Simulation summary

r2SCAN predicts that TaPt2 in Pnma has an atomic volume of 15.9 A^3/atom. Measurements on TaPt2 (Cmcm) find a volume of 15.90 Å³/atom (diffraction). rev-vdW-DF2 predicts that 1T-TiTe2 in P-3m1 has an atomic volume of 26.5 A^3/atom. In the lab, it shows a volume of 26.76 Å³/atom (diffraction). PBEsol gives CaNiGa in P4/nmm an atomic volume of 19.4 A^3/atom. r2SCAN predicts that KTaW2Si6N12 in P-62m has an atomic volume of 12.0 A^3/atom. r2SCAN gives NbO(PO4) (niobium oxyphosphate) in P2_1/c an atomic volume of 14.6 A^3/atom. When NbO(PO4) (P4/n) is measured, the volume is 11.97 Å³/atom (diffraction). r2SCAN+rVV10 predicts that Mg7Hg7ZnTcSe8S8 in Pm has an atomic volume of 25.0 A^3/atom. r2SCAN predicts that Al4Si13C15PN3 in P3 has an atomic volume of 10.4 A^3/atom. r2SCAN predicts that Ni6GaO8 in Fm-3m has an atomic volume of 11.2 A^3/atom.